First-principles data

Pt6 Si1 Y2 (R-3m, rhombohedral)
functional: DFT-HSE06
remark: doubtful: it includes the strain energy of another functional's geometry
E_form: -1.27 eV per atom

Al2 Mo1 Ti3 (P-3m1, trigonal), (10-10)-oriented surface, 7.7 Å slab
functional: DFT (LDA)
density of states within about 0.2 eV of the Fermi energy: 0.973 states/eV per atom

alpha-sodium aluminium hydride, neutral Na vacancy, 60-site supercell
functional: DFT-HSE06
computed widest gap in the density of states around EF: 5.503 eV
computed electronic gap between occupied and empty levels: 0.000 eV
net spin magnetic moment per cell: 1 μ_B
largest local spin magnetic moment μ_spin: 0.040 μ_B

Hf5 S5 Se3 Te2 (Cm, monoclinic), neutral S vacancy (site 3 of 5), 30 atoms per supercell, pure elements as reference
functional: PET-MAD-S 1.6+D3(BJ) (machine-learned potential)
E_form: 4.36 eV

Al1 I1 S1 (Pmn2_1, orthorhombic)
functional: HSE06+D3(BJ)
bulk modulus K: 21 GPa

chalcopyrite silver aluminum diselenide (I-42d, tetragonal), Al-site Ge, 1 in every 10 substituted
functional: DFT-PBEsol
net spin magnetic moment per cell: 0.926 μ_B
largest local spin magnetic moment μ_spin: 0.134 μ_B

corundum-type vanadium trioxide (R-3c, rhombohedral)
functional: DFT-HSE06
remark: doubtful
computed Eg: 0.71 eV
lab value: V2O3 (C2/c): band gap 0.6 eV (at an unstated temperature)

As1 In1 S4 (I-4, tetragonal), In-site Zn, 1 in every 5 substituted
functional: DFT-r2SCAN
remark: doubtful: the moment doesn't fit the electron count, so bands are partly filled on this k-mesh
net spin magnetic moment per cell: 0.703 μ_B
largest local spin magnetic moment μ_spin: 0.058 μ_B

Ga5AlN4P2 (R3)
functional: DSH
computed widest gap in the density of states around EF: 1.533 eV
computed electronic gap between occupied and empty levels: 1.533 eV

Cu1 O6 W1 Zn2 (P1, triclinic), neutral O vacancy (site 1 of 6), 30-site supercell
functional: DFT-r2SCAN
average outward displacement of the defect's nearest neighbors: 0.045 Å
largest host-atom relaxation distance: 0.773 Å

Ag1 Ba1 La1 S3 (Cmcm, orthorhombic), S-site Se (5-fold site), 1 in every 18 substituted
functional: DFT-r2SCAN
energy of substitution: 0.17 eV

TlCoCl3 (P63/mmc), (10-10) surface, 11.7 Å film
functional: DFT-r2SCAN
magnetization M: 0.60 μB per atom

MgZnS2 (Pmn21)
functional: DFT-r2SCAN
computed lowest direct band-gap energy E_dir: 3.324 eV

In6 La1 Ni4 (I-42m, tetragonal)
functional: r²SCAN+rVV10
density of states within about 0.4 eV of the Fermi energy: 0.407 states/eV per atom

B2 W3 (P4/mbm, tetragonal), (101)-oriented surface, 7.0 Å slab
functional: PET-MAD-S 1.6 (machine-learned potential)
specific surface energy: 3.51 J/m²

Al1 Au1 C2 Nb4 (P-6m2, hexagonal), (11-20)-oriented surface, 4.7 Å slab
functional: PET-OMat-S (machine-learned potential)
specific surface energy: 2.25 J/m²